Calculated properties

Compound	Symmetry	System	Theory	Remark	Result	expt.
orthorhombic VWTi2Si4	#25	-	optB88-vdW	doubtful: it includes the strain energy of another functional's geometry	energy of formation -0.2 eV/atom	-
cubic Cd3ZnTe4	#215	-	rev-vdW-DF2	-	volume 34 Å³/atom	-
BaTaNbO6	Cm	+0.75% uniaxial strain along [001]	DFT (PBEsol)	-	energy relative to the unstrained cell 0.322 meV/atom; uniaxial stress, positive in tension 0.871 GPa	-
tetragonal TiVNi	#107	-	r2SCAN+rVV10	-	density of states within about 0.2 eV of the Fermi level 1.015 states/eV per atom; mean Fermi velocity 2.456 10⁵ m/s; Drude plasma energy (mean over directions) 4.279 eV; Drude plasma energy (in the basal plane) 4.063 eV; Drude plasma energy (along c) 4.681 eV; resistivity times mean free path, ρλ (mean over directions) 8.671 10⁻¹⁶ Ω m²	-
Mg4SSe2Te	P-4m2	-0.8% uniaxial strain along [110]	hybrid DFT (HSE06)	-	calculated band gap 2.8 eV	-
CaSc2AlO	P4/mmm	-	DFT (r2SCAN)	-	resistivity from phonons at 300 K (in the basal plane) 30.29 μΩ cm; resistivity from phonons at 300 K (along c) 37.79 μΩ cm; electron-phonon coupling constant λ 0.242; electrons' mean free path at 300 K 6.881 nm	-
cubic IrPSe	#198	-	vdW-DF2	-	bulk modulus 131 GPa	-
orthorhombic TaRuIrAl	#47	on the lattice of TaRuIrCo	DFT (PBEsol)	-	calculated band gap 0.0 eV	-
trigonal Pt3S2Se2Te2	#156	-	BEEF-vdW	-	density of states within about 0.2 eV of the Fermi level 0.353 states/eV per atom	-
trigonal In4N3As	#156	-1.2% uniaxial strain along [0001]	HISS	-	calculated band gap 0.0 eV	-
orthorhombic PtNiB2	#31	-	PET-OMat-S (machine-learned potential)	-	bulk modulus 203 GPa	-
orthorhombic GaAlP2	#25	-	DFT (PBEsol)	-	shear modulus (Hill average) 49.28 GPa; Young's modulus (Hill average) 124.1 GPa; Poisson's ratio (Hill average) 0.259; Vickers hardness (empirical estimate) 7.442 GPa; longitudinal speed of sound in a polycrystal 6.832 km/s	-
tetragonal K2LiScI6	#87	-	DFT (PBEsol)	doubtful	mean electron mass 1.72 m_e	-
rhombohedral Na3MnH6	#148	-1.2% biaxial strain in the (11-20) plane	TASK	-	net moment 0.4 μB/atom	-
tetragonal In3AuP4	#121	-	hybrid DFT (HSE06)	-	volume 25 Å³/atom	-
cubic Rh7In	#225	-	hybrid DFT (HSE06)	-	density of states within about 0.2 eV of the Fermi level 0.801 states/eV per atom	-
rhombohedral Mg2Cd2HgTe5	#160	-	PET-OMat-S (machine-learned potential)	-	volume 36 Å³/atom	-
tetragonal TaPdGe2	#129	-	DFT (r2SCAN)	-	volume 16 Å³/atom	-
tetragonal AuInTe2	#121	-	DFT (PBEsol)	doubtful	static permittivity 13	-
tetragonal SNF	#114	at 2 GPa	r2SCAN+D3(BJ)	-	lowest optical phonon at the zone centre (negative if imaginary) 66.67 cm⁻¹	-
orthorhombic Pd8NiPt	#65	-	PET-OMat-S (machine-learned potential)	-	bulk modulus 167 GPa	-
orthorhombic TiPSe	#71	-	DFT (PBEsol)	without LO-TO splitting	top optical phonon 401 cm-1	-
hexagonal CaHOBr	#186	-	hybrid DFT (HSE06)	-	volume 18 Å³/atom	-
zircon-type hafnium silicate	-	+1.5% uniaxial strain along [001]	DFT (PBEsol)	-	lowest optical phonon at the zone centre (negative if imaginary) 139.3 cm⁻¹	-
cubic MgAuGa	#216	-	hybrid DFT (HSE06)	-	density of states within about 0.4 eV of the Fermi level 0.333 states/eV per atom	-
triclinic Cd2SnGeBr8	#2	-	vdW-DF2	-	mean electron mass 0.52 m_e	-
trigonal Ba3SrTa2O9	#164	+1% biaxial strain in the (0001) plane	PET-OMat-S (machine-learned potential)	-	volume 16 Å³/atom	unstrained Ba3SrTa2O9 (P63/mmc): volume = 16.34 Å³/atom (diffraction)
tetragonal Ca2MnO2Cl2	#139	-	r2SCAN+rVV10	-	net moment 0.7 μB/atom	-
rhombohedral KInO2	#166	-	QSGW	-	calculated band gap 5.1 eV	-
Ti3S3Se2Te	Cm	-	rVV10	-	energy of formation -1.2 eV/atom	-
L21 TiCo2Al	-	-	DFT (PBEsol)	-	density of states within about 0.2 eV of the Fermi level 0.512 states/eV per atom; mean Fermi velocity 2.972 10⁵ m/s; spin polarisation near the Fermi level 52.44 %; largest spin moment on one atom 0.554 μB	ordered moment = 0.35 μB (for Co)
cubic IrNi7	#225	-	PBEsol+SOC	-	density of states within about 0.2 eV of the Fermi level 1.798 states/eV per atom; largest spin moment on one atom 0.778 μB; largest orbital moment on one atom, in size 0.068 μB	-